{"compound": "rock-salt molybdenum mononitride", "measured": "MoN (P63mc): volume = 10.01 Å³/atom (diffraction)", "method": "PBEsol", "volume [Å³/atom]": 9.9}